First-principles data

ordered Al0.5Ga0.5Sb0.75P0.25 (#35) was studied in GGA-PBEsol, where its formation energy equals -0.17 eV per atom.
Ni2Sn (Fd-3m) was studied in TPSS, where its volume equals 13.8 Å³ per atom.
Mg3Au2Cu (#65) was studied in GGA-PBEsol (remark: without LO-TO splitting), where its highest zone-center phonon equals 287 cm⁻¹.
RbKPdH2 (#107) was studied in HSE (remark: doubtful: it includes the strain energy of another functional's geometry), where its formation energy equals -0.32 eV per atom.
Within r²SCAN, ordered TiPtGe0.5Si0.5 (#160) (-1% biaxial strain in the (0001) plane) is found to have a strain normal to the (0001) plane of 0.761 %.
Ca2Rh3As (#166) was studied in r²SCAN, where its lattice constant a equals 5.523 Å, its lattice constant c equals 11.92 Å, its density equals 7.335 g/cm³ and its mean distance to the nearest neighbour equals 2.674 Å.
Within PET-OMat-S (machine-learned potential), BaGa (#166) is found to have a lowest optical phonon at the zone centre (negative if imaginary) of 35.35 cm⁻¹.
TiCrC2 (#160) was studied in r2SCAN+rVV10, where its volume equals 9.2 Å³ per atom.
Within MACE-MPA-0 (machine-learned potential), NiAu4 (#87) is found to have a volume of 16.6 Å³ per atom.
Within LDA, HfPd5 (#65) (remark: doubtful: it includes the strain energy of another functional's geometry) is found to have a formation energy of -0.64 eV per atom.
CaNiF6 (#148) was studied in GGA-PBEsol, where its volume equals 12.8 Å³ per atom.
Within BEEF-vdW, CaBi2HfO6 (#146) (-1.2% biaxial strain in the (0001) plane) is found to have an energy relative to the unstrained cell of 3.174 meV/atom and a mean in-plane stress, positive in tension of -2.566 GPa.
CuInCl4 (#82) was studied in vdW-DF-cx, where its calculated band gap equals 1.16 eV.
Ca2La4Hf2ON (I4/mmm) was studied in PET-OMat-S (machine-learned potential), where its bulk modulus equals 56 GPa.
LaTiBiO6 (#149) was studied in r²SCAN, where its lowest optical phonon at the zone centre (negative if imaginary) equals 77.27 cm⁻¹.
Sr2CrNbO6 (#12) (at 6 GPa) was studied in r2SCAN+rVV10 (remark: not the ground state), where its calculated band gap equals 1.52 eV. As measured, Sr2CrNbO6 (Fm-3m) at ambient pressure has a band gap of 2.36 eV (diffuse reflectance).
Within MACE-MPA-0 (machine-learned potential), hcp Ru (#194) (+3% uniaxial strain along [0001]) is found to have a lowest optical phonon at the zone centre (negative if imaginary) of 152.8 cm⁻¹.
InAl2P3 (Pmn21) was studied in PBEsol0, where its calculated smallest direct gap equals 2.485 eV.
Within HSE, Sc4RhIn (#123) (on the lattice of Hf4RhIn) is found to have a magnetic moment of 0.44 μB per atom.
GaPS2TeSe (#1) (on the lattice of AlPS2TeSe) was studied in HSE, where its calculated band gap equals 2.10 eV.
A15 Fe (+1.2% biaxial strain in the (001) plane) was studied in PBEsol+SOC (remark: doubtful: the result may owe much to the strain of another method's geometry), where its magnetic moment equals 2.39 μB per atom. As measured, unstrained Fe (bcc, Im-3m) has a saturation moment per atom of 2.2 μB.
Within PET-MAD-S 1.6 (machine-learned potential), Mg4CuGa (#97) (+1.5% biaxial strain in the (100) plane) is found to have a volume of 19.2 Å³ per atom.
Within MACE-MPA-0 (machine-learned potential), TaCu2 (#191) (remark: without LO-TO splitting) is found to have a highest zone-center phonon of 230 cm⁻¹.
Li2InBr3 (#115) (at 4 GPa) was studied in HSE, where its calculated band gap equals 3.47 eV.
Within GGA-PBEsol, A15 Mo is found to have a bulk modulus of 275 GPa. As measured, Mo (Im-3m) has a bulk modulus of 272.5 GPa (298 K, isothermal).
Ba2AgCu (#160) was studied in r²SCAN, where its density of states within about 0.2 eV of the Fermi level equals 0.683 states/eV per atom and its mean Fermi velocity equals 3.678 10⁵ m/s.
Within MACE-MPA-0 (machine-learned potential), ordered Ga2BiAs0.5Sb0.5 (#156) is found to have a lowest optical phonon at the zone centre (negative if imaginary) of 28.61 cm⁻¹.
Within r2SCAN+rVV10, GeBi4Te7 (#164) is found to have a lowest optical phonon at the zone centre (negative if imaginary) of 11.55 cm⁻¹.
Ca2PI (#160) was studied in GGA-PBEsol, where its electron effective mass equals 0.59 electron masses.
AgIn (#11) was studied in GGA-PBEsol, where its density of states within about 0.2 eV of the Fermi level equals 0.305 states/eV per atom, its mean Fermi velocity equals 10.78 10⁵ m/s, its Drude plasma energy (mean over directions) equals 7.651 eV and its resistivity times mean free path, ρλ (mean over directions) equals 10.45 10⁻¹⁶ Ω m².
Within HSE, CdGeN2 (R-3m) (remark: doubtful) is found to have a calculated smallest direct gap of 0.375 eV.
ordered In0.75Al0.25Sb (#156) was studied in r²SCAN (remark: doubtful), where its lattice thermal conductivity along the c axis at 300 K equals 8.535 W/(m K).